Simulation summary

Within r²SCAN, SrHfTiIr2 (space group I-4m2) is found to have a Bader partial charge averaged over Sr sites of 1.35 e, a Bader partial charge averaged over Hf sites of 1.48 e, a Bader partial charge averaged over Ti sites of 1.35 e and a Bader partial charge averaged over Ir sites of -2.09 e.

Experimentally, ScAg (Pm-3m) has a formation enthalpy of -0.272 eV/atom. B2 ScAg (space group Pm-3m) was studied in r²SCAN, where its formation energy from the elements equals -0.27 eV per atom.

C4H4ClN3 (space group P2_1/c) was studied in r2SCAN+rVV10, where its formation energy from the elements equals -0.02 eV per atom.

Within HSE06, EuAl2CmO6 (space group Imm2) is found to have a calculated smallest direct band-gap energy E_g,dir of 2.28 eV.

Within r²SCAN, YPd2GeSi (space group P4/nmm) is found to have a Bader partial charge averaged over Y sites of 1.79 e, a Bader partial charge averaged over Pd sites of -1.01 e, a Bader partial charge averaged over Ge sites of -0.03 e and a Bader partial charge averaged over Si sites of 0.24 e.

Within r²SCAN, IrPdZnIn (space group Pmmm) is found to have a reflectivity at 450 nm of 49 %, a reflectivity at 550 nm of 54 %, a reflectivity at 633 nm of 57 % and a reflectivity at 650 nm of 57 %.

Cs3RbRe2O8 (space group C2/m) was studied in HSE06, where its calculated smallest direct band-gap energy E_g,dir equals 2.25 eV.

Within r²SCAN, La2Pd4GeP3 (space group P-4m2) is found to have a closest Pd–P contact distance of 2.40 angstrom, a closest Pd–Ge contact distance of 2.49 angstrom and a closest La–P contact distance of 3.24 angstrom.